Calculations on CdHe2TiF6 [Fm-3m] with GGA-PBEsol yield a calculated direct band gap of 4.893 eV.
With HISS, we obtain for WMoRh<sub>2</sub> [Pmmm, no. 47] a calculated energy gap of 0.00 eV.
Calculations on Rh<sub>2</sub>PdSn [I4/mmm, no. 139] with RPA@r²SCAN yield a formation enthalpy of -0.33 eV/atom.
With DFT-LDA, we obtain for HfSTe [P63mc] a mean density of states in a window of roughly ±0.2 eV centred on E<sub>F</sub> of 0.295 states/eV per atom.
With HSE, we obtain for MgCrBr<sub>6</sub> [R-3, no. 148] a net magnetization of 0.25 Bohr magnetons per atom.
With GGA-PBEsol, we obtain for BSi<sub>2</sub>P [I-42d, no. 122] a frequency of the lowest Γ-point optical mode (negative values denote imaginary frequencies) of 195.2 cm-1.
With HSEsol+SOC, we obtain for Be<sub>2</sub>Zn<sub>3</sub>Se<sub>4</sub>Te [Imm2, no. 44] a calculated direct band gap of 2.216 eV.
Calculations on ZrSi [Fm-3m, no. 225] with MS2 yield a mean density of states in a window of roughly ±0.2 eV centred on E<sub>F</sub> of 0.236 states/eV per atom, an average band velocity magnitude at E<sub>F</sub> of 4.529 10⁵ m/s and a ΔE relative to Cmcm of 260.9 meV atom⁻¹.
With HSE03, we obtain for Sc<sub>2</sub>Co<sub>5</sub>IrB<sub>4</sub> [Cmmm, no. 65] (remark: doubtful: the cell and its end members may not have kept one structure) a ScIr<sub>3</sub>B<sub>2</sub>–ScCo<sub>3</sub>B<sub>2</sub> mixing energy (P6/mmm endmembers as reference) of -2.632 meV atom⁻¹.
Calculations on Zr<sub>2</sub>SnSe<sub>5</sub>Te [Cm, no. 8] with rVV10 yield a bulk modulus B of 30 GPa.
Calculations on MnFeIr2 [I-4m2] with GGA-PBEsol (remark: doubtful) yield a frequency of the lowest Γ-point optical mode (negative values denote imaginary frequencies) of 130.1 cm-1.
With r²SCAN+D3(BJ)-ATM, we obtain for tetragonal double perovskite Sr₂CdWO₆ (at 6 GPa) a calculated direct band gap of 3.544 eV.
Calculations on ZrTiTe4 [C2/m] (at 3 GPa) with r²SCAN+D3(BJ) yield a volume of 26.7 Å3/atom.
With PET-MAD-S 1.6 (machine-learned potential), we obtain for In<sub>2</sub>Ga<sub>3</sub>As<sub>4</sub>P [I-4m2, no. 119] a frequency of the lowest Γ-point optical mode (negative values denote imaginary frequencies) of 52.77 cm-1, an average lattice thermal conductivity at 300 K of 20.40 W/m-K, a phonon thermal conductivity perpendicular to the c-axis at 300 K of 23.75 W/m-K and an average lattice thermal conductivity of the isotopically pure crystal at 300 K of 20.60 W/m-K.
With r²SCAN+D3(BJ)-ATM, we obtain for AgIrS2 [P-3m1] a formation enthalpy of -0.35 eV/atom.
Calculations on In3GaAlSb5 [Cm] with GGA-PBEsol yield a volume of 32.2 Å3/atom.
With LDA+SOC, we obtain for Sn<sub>2</sub>S<sub>2</sub>SeTe [P3m1, no. 156] a mean density of states in a window of roughly ±0.2 eV centred on E<sub>F</sub> of 0.225 states/eV per atom.
Calculations on Ca<sub>2</sub>V<sub>2</sub>O<sub>7</sub> [P-1, no. 2] (-1.5% axial strain in the [010] direction) with r²SCAN yield a longest V bond length in the first coordination shell of 2.029 Å and an average strain perpendicular to the loading direction of 0.157 %.
With HSE, we obtain for Ag4TeS7 [P1] (+2.4% biaxial strain in the (001) plane) a calculated energy gap of 2.38 eV.
Calculations on Au [Im-3m, no. 229] with r²SCAN yield a mean density of states in a window of roughly ±0.4 eV centred on E<sub>F</sub> of 0.268 states/eV per atom, an orientationally averaged unscreened plasma frequency of 9.370 eV and a (ρλ)_avg over directions of 8.344 10⁻¹⁶ Ω m². Experiment gives Au (Fm-3m) a plasma energy of 9.06 eV (Drude fit to measured dielectric function).
Calculations on KAgO<sub>2</sub> [Cmcm, no. 63] with r²SCAN+D4 yield a highest phonon frequency at q = 0 for the cell used in the calculation of 597.2 cm-1.
Calculations on ferroelectric orthorhombic ZrO<sub>2</sub> with GGA-PBEsol yield a volume of 11.2 Å3/atom. When ZrO2 (Pca21) is measured, the volume is 11.28 Å³/atom (diffraction).
With optB88-vdW, we obtain for WPtAg [P4/nmm] (remark: without LO-TO splitting) a highest-frequency Γ mode without LO–TO splitting of 211 cm-1.
Calculations on Na<sub>2</sub>ZrF<sub>6</sub> [P-31m, no. 162] with AM05 (remark: doubtful) yield a hole effective mass (harmonic mean over directions) of 8.256 mₑ.